DFT-LDA run on magnesium manganese sulfide MgMn₂S₄ in Fd-3m finished: a = 9.750 Å, crystallographic density Dx = 3.761 g/cm³, mean nearest-neighbour distance = 2.309 Å, shortest Mg nearest-neighbour distance = 2.368 Å, longest Mg bond length in the first coordination shell = 2.368 Å
r2SCAN+rVV10 run on β-H₂CoO₂ finished: a = 3.120 Å, c-axis lattice parameter = 4.512 Å, crystallographic density Dx = 4.057 g/cm³, mean nearest-neighbour distance = 1.192 Å, shortest O nearest-neighbour distance = 0.968 Å, longest O bond length in the first coordination shell = 0.968 Å; vs expt.: a = 3.17, c = 4.64 Å (CdI2 type (C6)), density 3.81 g/cm³ (β, C6 type)
r2SCAN+rVV10 run on MgGe₂ZrO₅ in P3m1, (0001) in-plane biaxial strain of +1.5% finished: a = 3.254 Å, crystallographic density Dx = 4.119 g/cm³, mean nearest-neighbour distance = 2.035 Å, shortest Ge nearest-neighbour distance = 2.057 Å, longest Ge bond length in the first coordination shell = 2.061 Å, lattice strain Δd/d0 of the (0001) planes = -1.859 %
DFT (PBE) run on CrAs₂P₂ in P2₁/c finished: a = 4.910 Å, unit cell dimension b = 4.958 Å, c-axis lattice parameter = 7.337 Å, ∠(a, c) of the conventional cell = 98.80 degrees
r2SCAN meta-GGA run on Nb2SiN in P4/mmm finished: a = 3.381 Å, c-axis lattice parameter = 4.860 Å, crystallographic density Dx = 6.814 g/cm³, mean nearest-neighbour distance = 2.390 Å, shortest Si nearest-neighbour distance = 2.390 Å, longest Si bond length in the first coordination shell = 2.430 Å
r2SCAN+D3(BJ) run on HfPtTe4 in P2/m, at 4 GPa finished: a = 5.986 Å, unit cell dimension b = 3.951 Å, c-axis lattice parameter = 6.619 Å, crystallographic density Dx = 9.379 g/cm³, mean nearest-neighbour distance = 2.740 Å, shortest Te nearest-neighbour distance = 2.676 Å
DFT (PBE) run on lead tin titanium oxide Pb₂SnTiO₆ in R3m, -0.8% [0001] uniaxial strain finished: a = 5.745 Å, c-axis lattice parameter = 14.08 Å, crystallographic density Dx = 8.382 g/cm³, mean nearest-neighbour distance = 2.083 Å, shortest Sn nearest-neighbour distance = 2.033 Å, longest Sn bond length in the first coordination shell = 2.134 Å
DFT (PBEsol) run on HfTi2NiSi4 in Pm, at 10 GPa finished: a = 4.938 Å, unit cell dimension b = 3.805 Å, c-axis lattice parameter = 5.987 Å, crystallographic density Dx = 6.733 g/cm³, mean nearest-neighbour distance = 2.410 Å, shortest Ti nearest-neighbour distance = 2.532 Å
PBE+U run on barium calcium manganese oxide Ba₂CaMn₃O₉ in Cmm2 finished: a = 5.437 Å, unit cell dimension b = 16.20 Å, c-axis lattice parameter = 4.297 Å
DFT-LDA run on Li₂NbSbO₆ in R3, R3 ordering, 100% unlike pairs finished: a = 5.079 Å, c-axis lattice parameter = 13.60 Å, crystallographic density Dx = 5.319 g/cm³, mean nearest-neighbour distance = 1.945 Å
DFT (PBE) run on SnGe₃O₈ in C2/m finished: a = 9.101 Å, unit cell dimension b = 6.003 Å, c-axis lattice parameter = 4.584 Å, crystallographic density Dx = 6.162 g/cm³, mean nearest-neighbour distance = 1.924 Å, ∠(a, c) of the conventional cell = 90.83 degrees
DFT (PBE) run on intermetallic Ir₂Co₃ in Immm, (001) in-plane biaxial strain of -1.5% finished: a = 2.608 Å, unit cell dimension b = 3.594 Å, c-axis lattice parameter = 13.09 Å, crystallographic density Dx = 15.19 g/cm³, mean nearest-neighbour distance = 2.480 Å, shortest Co nearest-neighbour distance = 2.395 Å
DFT (PBEsol) run on hafnium titanium oxide HfTiO₄ in Pmn2₁, (010) in-plane biaxial strain of -2.4% finished: a = 3.789 Å, unit cell dimension b = 6.324 Å, c-axis lattice parameter = 9.002 Å, crystallographic density Dx = 4.471 g/cm³, mean nearest-neighbour distance = 1.870 Å, shortest Ti nearest-neighbour distance = 1.768 Å; vs expt.: unstrained HfTiO4 (Pbcn): density 7.21 g/cm³
DFT (PBE) run on HfZr2Ta3N6 in Pmm2 finished: a = 3.172 Å, unit cell dimension b = 4.492 Å, c-axis lattice parameter = 9.561 Å, crystallographic density Dx = 12.04 g/cm³, mean nearest-neighbour distance = 2.227 Å, shortest Ta nearest-neighbour distance = 2.187 Å
DFT (PBEsol) run on CO₂ in C2, (001) in-plane biaxial strain of -4.5% finished: a = 5.788 Å, unit cell dimension b = 9.542 Å, c-axis lattice parameter = 4.072 Å, crystallographic density Dx = 2.806 g/cm³, mean nearest-neighbour distance = 1.376 Å, shortest C nearest-neighbour distance = 1.364 Å; vs expt.: unstrained CO2 (dry ice, Pa-3): density 1560 kg/m³
DFT (PBE) run on CuGaAsCl in I212121, -1.6% biaxial strain in the (100) plane finished: a = 5.887 Å, unit cell dimension b = 5.863 Å, c-axis lattice parameter = 10.58 Å, crystallographic density Dx = 4.430 g/cm³, mean nearest-neighbour distance = 2.408 Å, shortest Ga nearest-neighbour distance = 2.408 Å
DFT (PBE) run on lead zirconium titanium oxide Pb₂ZrTiO₆ in P4mm finished: a = 5.663 Å, c-axis lattice parameter = 4.461 Å, crystallographic density Dx = 7.539 g/cm³, mean nearest-neighbour distance = 2.043 Å, shortest Zr nearest-neighbour distance = 1.964 Å, longest Zr bond length in the first coordination shell = 2.106 Å
r2SCAN meta-GGA run on cobalt nickel silicide CoNi₄Si₁₀ in R-3m, -0.75% [0001] uniaxial strain finished: a = 3.793 Å, c-axis lattice parameter = 46.04 Å, crystallographic density Dx = 4.989 g/cm³, mean nearest-neighbour distance = 2.293 Å, shortest Ni nearest-neighbour distance = 2.291 Å, longest Ni bond length in the first coordination shell = 2.359 Å
PBE+D3(BJ) run on CuAlBr4 in Cmmm finished: a = 8.356 Å, unit cell dimension b = 9.471 Å, c-axis lattice parameter = 3.720 Å, crystallographic density Dx = 4.628 g/cm³, mean nearest-neighbour distance = 2.515 Å
r2SCAN meta-GGA run on titanium cobalt aluminum nitride Ti₄CoAlN₂ in P-6m2, -3% [0001] uniaxial strain finished: a = 2.974 Å, c-axis lattice parameter = 12.67 Å, crystallographic density Dx = 5.228 g/cm³, mean nearest-neighbour distance = 2.216 Å, shortest Ti nearest-neighbour distance = 2.069 Å, longest Ti bond length in the first coordination shell = 2.098 Å
r2SCAN meta-GGA run on titanium molybdenum carbide TiMoC₂ in R-3m finished: a = 3.055 Å, c-axis lattice parameter = 15.15 Å, crystallographic density Dx = 6.828 g/cm³, mean nearest-neighbour distance = 2.164 Å, shortest C nearest-neighbour distance = 2.159 Å, longest C bond length in the first coordination shell = 2.179 Å
DFT (PBEsol) run on thallium aluminum fluoride TlAlF₄ in I4/mcm, (110) in-plane biaxial strain of +0.75% finished: a = 5.110 Å, c-axis lattice parameter = 12.82 Å, crystallographic density Dx = 6.099 g/cm³, mean nearest-neighbour distance = 1.992 Å, shortest F nearest-neighbour distance = 1.789 Å, longest F bond length in the first coordination shell = 1.843 Å; vs expt.: unstrained TlAlF4 (I4/mcm): a = 5.142, c = 12.807 Å (diffraction); unstrained TlAlF4 (tetragonal, P4/mmm): density 6.09 g/cm³
DFT-LDA run on In₄TeSe₂S in Fmm2 finished: a = 6.668 Å, unit cell dimension b = 11.19 Å, c-axis lattice parameter = 11.17 Å, crystallographic density Dx = 6.188 g/cm³, mean nearest-neighbour distance = 2.761 Å, shortest Te nearest-neighbour distance = 2.791 Å
r2SCAN meta-GGA run on zirconium tungsten vanadium oxide Zr₂WVO₈ in Cmmm, (001) in-plane biaxial strain of -1% finished: a = 6.653 Å, unit cell dimension b = 6.729 Å, c-axis lattice parameter = 6.373 Å, crystallographic density Dx = 6.347 g/cm³, mean nearest-neighbour distance = 1.969 Å, shortest V nearest-neighbour distance = 2.011 Å
DFT (PBEsol) run on NaGdSSe in R3m, (0001) in-plane biaxial strain of -3% finished: a = 3.933 Å, c-axis lattice parameter = 20.68 Å, crystallographic density Dx = 5.239 g/cm³, mean nearest-neighbour distance = 2.797 Å, shortest Na nearest-neighbour distance = 2.897 Å, longest Na bond length in the first coordination shell = 2.950 Å
DFT (PBE) run on NaCuO in I4/mmm, -3.6% biaxial strain in the (001) plane finished: a = 8.570 Å, c-axis lattice parameter = 4.853 Å, crystallographic density Dx = 3.821 g/cm³, mean nearest-neighbour distance = 1.983 Å, shortest Na nearest-neighbour distance = 2.299 Å, longest Na bond length in the first coordination shell = 2.432 Å; vs expt.: unstrained NaCuO (I4/mmm): a = 8.861, c = 4.666 Å (diffraction)
PBE+D3(BJ) run on WSSe in P-6m2, -3% biaxial strain in the (0001) plane finished: a = 3.119 Å, c-axis lattice parameter = 12.60 Å, crystallographic density Dx = 9.227 g/cm³, mean nearest-neighbour distance = 2.456 Å, shortest S nearest-neighbour distance = 2.401 Å, longest S bond length in the first coordination shell = 2.401 Å
DFT (PBE) run on silver indium iodide AgInI₂, two-dimensional crystal, uniaxial ε = +0.8% along the shortest lattice translation finished: a = 4.630 Å, unit cell dimension b = 9.309 Å, mean nearest-neighbour distance = 2.954 Å, thickness d from the bottommost to the topmost atom = 5.391 Å, shortest Ag nearest-neighbour distance = 2.865 Å, longest Ag bond length in the first coordination shell = 3.119 Å
DFT (PBEsol) run on AlB₅N₆ in R3, P = 4 GPa finished: a = 4.575 Å, c-axis lattice parameter = 12.92 Å, crystallographic density Dx = 3.512 g/cm³, mean nearest-neighbour distance = 1.584 Å, shortest B nearest-neighbour distance = 1.535 Å, longest B bond length in the first coordination shell = 1.669 Å
DFT (PBE) run on scandium vanadium silicide ScVSi₂ in Pmma, P = 7.5 GPa finished: a = 4.064 Å, unit cell dimension b = 7.003 Å, c-axis lattice parameter = 4.053 Å, crystallographic density Dx = 4.379 g/cm³, mean nearest-neighbour distance = 2.567 Å, shortest V nearest-neighbour distance = 2.516 Å
DFT (PBEsol) run on titanium vanadium silicide TiVSi₂ in Immm finished: a = 3.416 Å, unit cell dimension b = 4.224 Å, c-axis lattice parameter = 7.436 Å, crystallographic density Dx = 4.797 g/cm³, mean nearest-neighbour distance = 2.518 Å
DFT (PBEsol) run on wurtzite SiGe in P6₃mc, (11-20) in-plane biaxial strain of -1.2% finished: a = 3.884 Å, c-axis lattice parameter = 6.385 Å, crystallographic density Dx = 3.975 g/cm³, mean nearest-neighbour distance = 2.382 Å, shortest Ge nearest-neighbour distance = 2.382 Å, longest Ge bond length in the first coordination shell = 2.396 Å